DFT results

crystal & symmetry & case & theory & result & experiment \\
\hline
tetragonal RaPb2F6 & #139 & - & DFT-HSE06 & cell volume per atom 18.9 Å^3/atom & - \\
tetragonal Li2Mg2In3P5 & #119 & - & an optimally tuned hybrid (PBE-based) & tuned short-range exact-exchange admixture 26.5 %; quadratic spread of the Wannier function used to tune the functional 2.85 Å² & - \\
tetragonal Sc5Pt2Sb & #140 & - & DFT-r2SCAN & enthalpy of formation -1.04 eV atom⁻¹ & - \\
monoclinic GeIr2S3 & #7 & - & a learned potential, on a structure that the potential relaxed and DFT didn't & volume after relaxation with a machine-learning interatomic potential instead of DFT 15.50 Å^3/atom; MLIP formation energy (MLIP-relaxed structure, no DFT relaxation) -0.504 eV atom⁻¹; MLIP energy above competing phases (MLIP-relaxed structure, no DFT relaxation) 21 meV/atom & - \\
hexagonal Th5Si3 & #193 & - & DFT-r2SCAN & cell volume per atom 27.1 Å^3/atom & - \\
monoclinic CaHgCl4 & #13 & - & r2SCAN+rVV10 & cell volume per atom 26.8 Å^3/atom & - \\
tetragonal RbPdH3 & #140 & - & DFT-r2SCAN & enthalpy of formation -0.17 eV atom⁻¹ & - \\
monoclinic Cu4SI2 & #5 & - & r2SCAN+D4 & cell volume per atom 21.9 Å^3/atom & - \\
hexagonal SrRh3B2 & #191 & - & DFT-r2SCAN & lowest principal resistivity ρ_min at 300 K (phonon scattering only) 9.05 μΩ-cm; ρ_max/ρ_min over crystal directions 1.64; r2SCAN electron-phonon resistivity at 77 K in the Ziman approximation 1.35 μΩ-cm; r2SCAN phonon-limited TCR at 300 K 0.43 % per K; r2SCAN Drude scattering time τ at 300 K 30.0 fs; unscreened plasma frequency ωp from the r²SCAN functional 3.65 eV & - \\
orthorhombic Rb3TaO4 & #62 & - & r2SCAN+rVV10 & calculated density 4.81 g cm⁻³; E_compound − E_competing phases -82 meV/atom; cohesive energy 5.23 eV atom⁻¹ & - \\
WO3 & R3c & - & DFT-r2SCAN & cell volume per atom 13.5 Å^3/atom & WO3 (P21/c): volume 13.24 Å³/atom (diffraction) \\
orthorhombic LiInSe2 & - & - & DFT-r2SCAN & maximum thickness-mode coupling k_t² for longitudinal bulk acoustic waves 1.1 %; highest longitudinal piezoelectric charge constant 5.6 pC/N; piezoelectric coefficient e33 along the direction of its maximum 0.23 C/m2; largest thin-film transverse piezoelectric coefficient e31,f 0.22 C/m2; maximum piezoelectric voltage constant g33 73.0 mV m/N; max. harvester FoM e31,f²/ε 0.6 GPa & - \\
triclinic NbS2BrCl & #2 & - & r2SCAN+rVV10 & total magnetic moment per atom 0.00 μB/atom & - \\
cubic GdWH3 & #221 & element: H & a learned potential, harmonic, on a structure that the potential relaxed and DFT didn't & lowest Γ-point optical phonon frequency from a machine-learned potential (negative if imaginary) -358 cm⁻¹; ω_max(Γ) (MLIP, no LO-TO splitting) 1936 cm⁻¹; lowest phonon frequency at cell-doubling wavevectors from a machine-learning potential (negative if imaginary) -458 cm⁻¹; most negative phonon frequency (MLIP, 0 if no imaginary modes) -458 cm⁻¹; maximum phonon frequency (machine-learning potential) 2149 cm⁻¹ & - \\
Cs2PoSe3 & Cm & - & an optimally tuned hybrid (PBE-based, with a spin-orbit correction) & calculated difference between the minimum direct gap and the fundamental gap with the optimally tuned hybrid functional 0.32 eV & - \\
cubic SbAs & #225 & - & r2SCAN+rVV10 & calculated density 6.77 g cm⁻³; E_compound − E_competing phases 68 meV/atom; cohesive energy 2.87 eV atom⁻¹; DOS at the Fermi level 0.31 per eV per atom & SbAs (allemontite, R-3m): density 6 g/cm³ \\
orthorhombic Ga9As7S2Cl2 & #31 & - & vdW-DF3-opt2 & enthalpy of formation -0.51 eV atom⁻¹ & - \\
orthorhombic MgTlSb & #62 & - & DFT-r2SCAN & ε_inf 19.76 & - \\
orthorhombic LuHf5CoTe2 & #38 & - & r2SCAN+rVV10 & net transport spin polarization along the majority-spin direction 0.0 %; root-mean-square band velocity at EF 3.95 10⁵ m/s; min. plasma freq. over all directions 1.14 eV; resistivity–MFP product 18.9 10⁻¹⁶ Ω m²; (ρλ)_min (best transport axis) 7.0 10⁻¹⁶ Ω m²; resistivity scaling figure of merit ρ0 × λ (worst axis) 154.3 10⁻¹⁶ Ω m² & - \\
tetragonal RbPdPS4 & #140 & - & r2SCAN+rVV10 & enthalpy of formation -0.73 eV atom⁻¹ & - \\
CuSeCN & P63mc & - & DFT-r2SCAN & calculated density 3.58 g cm⁻³; E_compound − E_competing phases 355 meV/atom; cohesive energy 4.45 eV atom⁻¹ & - \\
monoclinic PbNb2O6 & #14 & - & DFT-r2SCAN & calculated density 6.76 g cm⁻³; cohesive energy 6.18 eV atom⁻¹ & PbNb2O6 (changbaiite, R3m): density 6.48 g/cm³ \\
orthorhombic BaCdS2 & #62 & - & DFT-r2SCAN & calculated Eg 2.27 eV & - \\
monoclinic Cd2OF2 & #15 & - & rev-vdW-DF2 & calculated Eg 0.26 eV & - \\